When SiO2 (space group C2/c) is calculated with DFT-PBE, the volume is 16 Å³ per atom. In the lab, it shows a volume of 17.22 Å³/atom (diffraction).
We ran DFT-PBEsol on perovskite HgTiO3 (space group R-3c) (+2% uniaxial strain along [1-100]) and found that its mean lateral strain ε_lat is -0.687 %.
When trigonal GaAlN2 (space group P3m1) is calculated with DFT-PBE, the volume is 11 Å³ per atom.
When hexagonal TaNbN2 (space group P-6m2) is calculated with DFT-PBE (remark: without LO-TO splitting), the highest-frequency Γ mode without LO–TO splitting is 595 cm-1.